We ran DFT (PBEsol) on Zn7Se4S2Te in Cm (+3.6% shear strain between [001] and [010]) (remark: without LO-TO splitting) and found that its highest Γ-point phonon frequency is 320 cm-1.
When Zr2HfC2 in R-3m is calculated with PET-MAD-S 1.6 (machine-learned potential) (remark: without LO-TO splitting), the highest Γ-point phonon frequency is 591 cm-1.
When Mo2Ge in P-31m is calculated with PET-OMAD-S (machine-learned potential) (remark: without LO-TO splitting), the highest Γ-point phonon frequency is 325 cm-1.
We ran DFT (PBEsol) on ordered Mg0.8Zn0.2O in I4/mmm (remark: without LO-TO splitting) and found that its highest Γ-point phonon frequency is 629 cm-1.
We ran DFT (r2SCAN) on Al2GaP3 in P3m1 (-1.2% biaxial strain in the (0001) plane) (remark: without LO-TO splitting) and found that its highest Γ-point phonon frequency is 458 cm-1.
When WFeBa2O6 in Fm-3m is calculated with DFT (r2SCAN) (remark: without LO-TO splitting), the highest Γ-point phonon frequency is 733 cm-1.
When MoMgZn2 in P4/mmm is calculated with DFT (PBEsol) (remark: without LO-TO splitting), the highest Γ-point phonon frequency is 246 cm-1.
When SnW3 in Pm-3n is calculated with hybrid DFT (HSE06) (remark: without LO-TO splitting), the highest Γ-point phonon frequency is 225 cm-1.
When InRhHf4 in P4/mmm (-2.4% biaxial strain in the (001) plane) is calculated with PET-OMAD-S (machine-learned potential) (remark: without LO-TO splitting), the highest Γ-point phonon frequency is 154 cm-1.
We ran DFT (PBEsol) on AgNi2Pt3 in P4/mmm (remark: without LO-TO splitting) and found that its highest Γ-point phonon frequency is 249 cm-1.
When CdLiRbF6 in P312 is calculated with vdW-DF-C09 (remark: without LO-TO splitting), the highest Γ-point phonon frequency is 432 cm-1.
When Mo5Hf in P4/mmm is calculated with BEEF-vdW (remark: without LO-TO splitting), the highest Γ-point phonon frequency is 262 cm-1.
We ran MACE-MPA-0 (machine-learned potential) on Na2CdZn3AlGaTe8 in P1 (remark: without LO-TO splitting) and found that its highest Γ-point phonon frequency is 296 cm-1.
When Ru2CoAl3 in P4/mmm is calculated with optB88-vdW (remark: without LO-TO splitting), the highest Γ-point phonon frequency is 371 cm-1.
We ran DFT (r2SCAN) on YNb2Ge2 in I4/mmm (remark: without LO-TO splitting) and found that its highest Γ-point phonon frequency is 275 cm-1.
When RhZrTi4 in P4/mmm is calculated with PET-OMat-S (machine-learned potential) (remark: without LO-TO splitting), the highest Γ-point phonon frequency is 289 cm-1.
We ran PET-OMat-S (machine-learned potential) on AuLa2Ca in R-3m (remark: without LO-TO splitting) and found that its highest Γ-point phonon frequency is 121 cm-1.
When CuBa4LiC2O10 in I-42m (-0.75% uniaxial strain along [100]) is calculated with hybrid DFT (HSE06) (remark: without LO-TO splitting), the highest Γ-point phonon frequency is 1503 cm-1.
We ran DFT (r2SCAN) on full-Heusler SnCo2Mn (+1.5% uniaxial strain along [110]) (remark: without LO-TO splitting) and found that its highest Γ-point phonon frequency is 252 cm-1.
When black phosphorus (-2.25% uniaxial strain along [100], other dimensions held) is calculated with DFT (LDA) (remark: without LO-TO splitting), the highest Γ-point phonon frequency is 482 cm-1. Measurements on unstrained P (orthorhombic A17 black phosphorus, Cmce) find a highest zone-centre phonon of 467 cm⁻¹ (Raman).
We ran PET-MAD-S 1.6 (machine-learned potential) on ZnSnP2 in R3m (remark: without LO-TO splitting) and found that its highest Γ-point phonon frequency is 337 cm-1.
When Pb2PtCaO6 in Cmmm (at 2.5 GPa) is calculated with PET-OMat-S (machine-learned potential) (remark: without LO-TO splitting), the highest Γ-point phonon frequency is 594 cm-1.
When Ga3Hg3S3Te2Se in P31m is calculated with DFT (LDA) (remark: without LO-TO splitting), the highest Γ-point phonon frequency is 355 cm-1.
We ran PET-MAD-S 1.6+D3(BJ) (machine-learned potential) on LuNa3Br6 in R3 (on the lattice of Na3LuCl6) (remark: without LO-TO splitting) and found that its highest Γ-point phonon frequency is 245 cm-1.